Simulation summary

| Crystal | Symmetry | Case | experimental value | Functional | Remark | Result |
|---|---|---|---|---|---|---|
| marcasite-type nickel diarsenide | - | (1 0 0) surface, 4.7 Å thick | - | PBE | - | DOS within ~0.2 eV of EF 0.710 states/eV per atom |
| Pd4N | Pm-3m | - | - | PBE | - | DOS within ~0.4 eV of EF 1.021 states/eV per atom |
| InGaAlP3 | Imm2 | (010) surface, 4.0 Å film | - | HSE06@PBE | - | computed band gap 2.52 eV |
| pyrite-type PtBi2 | Pa-3 | Ag substituting for Pt, 12.5% Ag | - | r²SCAN | - | DOS within ~0.4 eV of EF 0.376 states/eV per atom |
| Ta2WCN2 | Amm2 | - | - | PET-OMAD-S (machine-learned potential) | - | cell volume per atom 11.3 Å³/atom |
| Zr3Ru3VSi2 | P-62m | (10-10) surface, 5.7 Å thick | - | MACE-MPA-0 (machine-learned potential) | - | γ_surf 2.41 J/m^2 |
| AuAg | P-6m2 | - | - | PBEsol | doubtful | DOS within ~0.4 eV of EF 0.312 states/eV per atom |
| PtNi2 | - | (001)-oriented film, ~12 Å slab cut parallel to {110} of the cubic parent structure, with Pd occupying the outermost Ni sites | - | r²SCAN | - | WF 4.83 eV |
| Ge2SSe | - | neutral selenium on the germanium site (next to 2 S and 1 Se) in a sheet, pure-element reservoirs, 32-atom supercell | - | r²SCAN | doubtful: it includes the strain energy of another functional's geometry | defect formation enthalpy ΔHf 1.72 eV |
| MnB2 (manganese diboride) | P6/mmm | neutral boron vacancy, in the boron-rich limit, using a cell of 24 atoms | - | r²SCAN | not the ground state; doubtful: it includes the strain energy of another functional's geometry | defect formation enthalpy ΔHf 0.24 eV |
| GaAl3N4 | Pmn2_1 | - | GaAl3N4 (alloy, P63mc): band gap = 5.2 eV (film, doped, 295 K, photoluminescence) | PBE | - | computed smallest direct gap 3.375 eV |
| PdPt | - | (101)-oriented film, ~11 Å slab cut parallel to {111} of the cubic parent structure, with Ni occupying the outermost Pd sites | - | PBE | - | DOS within ~0.2 eV of EF 1.832 states/eV per atom; spin polarization near EF -41.94 %; maximum local spin moment 0.938 μB |